compound & symmetry & case & functional & remark & result & experiment \\
\hline
IMgSe₂ & P2 & - & r²SCAN+rVV10 & - & enthalpy of formation -0.74 eV atom⁻¹ & - \\
Ba₂MnNbO₆ & I4/mmm & - & r²SCAN & - & enthalpy of formation -2.96 eV atom⁻¹ & - \\
BaCl₃Tl & Pnma & - & GGA-PBE & - & cell volume per atom 34.7 Å³/atom & - \\
CaCdF₄ & P4/mmm & - & the RPA on formation and cohesion (on PBEsol's orbitals) & - & formation energy E_f at the RPA level -3.21 eV atom⁻¹; RPA cohesive energy 4.02 eV atom⁻¹ & - \\
Ca₄Co₃H₁₉Mg₄ & R3 & - & r²SCAN & - & mass density 2.57 g/cc; decomposition energy (negative if stable) 12 meV per atom; cohesive energy Ec 2.90 eV atom⁻¹ & - \\
KN₄PW & I4̄ & - & GGA-PBE & - & enthalpy of formation -0.49 eV atom⁻¹ & - \\
FeLi₄N₂ & P1̄ & - & r²SCAN & - & magnetization M 0.00 μB per atom & - \\
AlFeNd₂O₆ & P2₁/c & - & r²SCAN+U & 4f levels left out & calculated band gap 2.76 eV & - \\
FeGeNaO₄ & Pc & - & r²SCAN+U & - & mass density 3.39 g/cc & - \\
Cu4Sc5O10 & C2/m & - & GGA-PBE & - & mass density 4.07 g/cc; decomposition energy (negative if stable) 65 meV per atom; cohesive energy Ec 5.89 eV atom⁻¹; D(EF) 0.32 per eV per atom & - \\
B₂H₈Mg & P4₂nm & - & r²SCAN+rVV10 & - & enthalpy of formation -0.22 eV atom⁻¹ & - \\
Ba₂O₈SrV₂ & P3̄ & - & GGA-PBE & - & cell volume per atom 20.6 Å³/atom & - \\
CeNi3In2 & P6/mmm & - & GGA-PBE & - & rigidity modulus 24.9 GPa; Young's modulus of elasticity 69 GPa & - \\
Rb2NiPdF6 & R-3m & - & r²SCAN+U & - & enthalpy of formation -2.40 eV atom⁻¹ & - \\
Li₃O₄Ta & C2/c & - & HSE06 & - & calculated direct band gap 6.25 eV & Li3O4Ta (alloy, Fm-3m): smallest direct gap = 4.95 eV (diffuse reflectance) \\
Cs2MgHgF6 & R-3m & - & HSEsol & - & calculated band gap 5.12 eV & - \\
CdLiO₄P & Pna2₁ & - & r²SCAN & - & enthalpy of formation -2.25 eV atom⁻¹ & - \\
CsHS & P4/nmm & - & HSE06 & - & calculated direct band gap 4.17 eV & - \\
AgCl₂ & Pnnm & - & r²SCAN & - & largest local moment 0.40 μB; saturation magnetisation μ_0M_s 0.15 T; energy by which FM order is favored over the best competing order 3 meV per magnetic atom & - \\
B₂HfO₅ & P4/nbm & - & r²SCAN & - & mass density 5.81 g/cc; decomposition energy (negative if stable) 23 meV per atom; cohesive energy Ec 7.14 eV atom⁻¹ & - \\
Ag₂Cu₃Gd₁₂Ru₂ & Imm2 & temperature: 800 & PET-OMat, by classical dynamics at 300 K & - & linear thermal expansion coefficient at 300 K from molecular dynamics with a universal interatomic potential 14.8 ×10⁻⁶ K⁻¹ & - \\
stannite-type CoCu₂GeS₄ & - & - & GGA-PBE & - & cell volume per atom 18.4 Å³/atom & volume = 18.35 Å³/atom (diffraction) \\
Ba2HOCl & Cmme & - & HSE06 & - & calculated direct band gap 4.92 eV & - \\
Ba₃O₇Tc₂ & I4/mmm & - & r²SCAN & - & cell volume per atom 14.5 Å³/atom & - \\
Bi₂S₁₁ & P1̄ & - & r²SCAN & - & magnetization M 0.00 μB per atom & - \\
tetragonal LiYO2 & I41/amd & - & r²SCAN & - & cell volume per atom 12.8 Å³/atom & LiYO2 (P21/c): volume = 12.87 Å³/atom (diffraction) \\
La₂NaPS₂ & P3̄m1 & compare: mixture & LDA against the same mixture & - & formation energy with respect to competing phases (LDA) 4 meV per atom & - \\
BiI3 & R-3 & - & GGA-PBE & - & magnetization M 0.00 μB per atom & - \\
H₂O₅Si₂Zr & C2 & - & r²SCAN, of the electrons alone & - & index of refraction (n) 1.596; refractive index anisotropy (Δn) 0.062 & - \\
Hg₃O & P4₂/ncm & - & r²SCAN+rVV10 & - & mass density 10.53 g/cc; cohesive energy Ec 1.42 eV atom⁻¹ & - \\
H₄MgSr & Cmc2₁ & - & r²SCANh & - & calculated direct band gap 4.35 eV; mass density 2.59 g/cc; decomposition energy (negative if stable) -6 meV per atom & - \\
CrZrF6 & I4/mmm & - & r²SCAN & - & calculated direct band gap 1.22 eV & - \\